Compound; Space group; System; Method; Remark; Result; lab value
Sn2GeSiO8; P2/m; +0.75% biaxial strain in the (001) plane; GGA-PBE; -; mean electron effective mass 0.21 electron masses; -
ordered Sn0.125Ge0.125Si0.75; Cm; -0.8% biaxial strain in the (010) plane; PBE0@PBE; -; theoretical smallest direct gap 1.828 eV; -
4H-Si; -; -; HSE; -; theoretical band gap 1.47 eV; Si (diamond-type): band gap = 1.1 eV (indirect)
Al2Ga2AsP3; Fmm2; -1% uniaxial strain along [010]; PBEsol+D3(BJ); -; theoretical smallest direct gap 1.552 eV; -
WSnO5; Pmc2_1; +1.6% biaxial strain in the (100) plane; GGA-PBE; -; theoretical smallest direct gap 2.196 eV; -
ferruccite (NaBF4); -; +2% biaxial strain in the (001) plane, other dimensions held; DFT-LDA; -; "energy relative to the unstrained cell 2.747 meV/atom; mean in-plane stress, positive in tension 1.916 GPa"; -
V3Co; Pm-3n; +0.8% biaxial strain in the (001) plane; GGA-PBE; doubtful; density of states within about 0.2 eV of the Fermi level 0.776 states/eV per atom; -
Cs2TeI6; Fm-3m; +2% uniaxial strain along [111]; GGA-PBEsol; without LO-TO splitting; highest zone-center phonon frequency 163 cm⁻¹; -
BeZnS2; P3m1; +1.5% biaxial strain in the (0001) plane; GGA-PBE; without LO-TO splitting; highest zone-center phonon frequency 546 cm⁻¹; -
Hf5NbC6; C2/m; +1.2% biaxial strain in the (001) plane; r²SCAN; -; "lattice constant a 5.705 Å; lattice constant b 9.886 Å; lattice constant c 5.618 Å; density 11.78 g/cm³; mean distance to the nearest neighbour 2.300 Å; shortest distance from Hf to its first shell of neighbours 2.313 Å"; -
orthorhombic tridymite (SiO2); C222_1; +3% uniaxial strain along [010]; GGA-PBEsol; -; theoretical smallest direct gap 5.551 eV; unstrained SiO2 (P42/mnm): optical gap = 8.75 eV (single crystal, 290 K, optical absorption threshold)
Ta2AgAl; Pmmm; -; GGA-PBE; -; density of states within about 0.2 eV of the Fermi level 0.628 states/eV per atom; -
Al2InF9; P4/mmm; at 1.5 GPa; HSE; -; theoretical smallest direct gap 7.810 eV; -
PdReAs; P31m; -; LAK; doubtful: it includes the strain energy of another functional's geometry; formation energy 0.43 eV per atom; -
NbTaLiNaO6; R3; -0.5% uniaxial strain along [1-100]; GGA-PBE; -; "hole mass (harmonic mean over directions) 2.961 m_e; energy relative to the unstrained cell 0.184 meV/atom; uniaxial stress, positive in tension -0.808 GPa"; -
SnSb2Te4; -; freestanding sheet, -1.2% biaxial strain in its plane; GGA-PBE; -; "mean distance to the nearest neighbour 3.066 Å; height between the outermost atoms 11.26 Å; shortest distance from Sn to its first shell of neighbours 3.152 Å; longest distance from Sn to its first shell of neighbours 3.152 Å"; -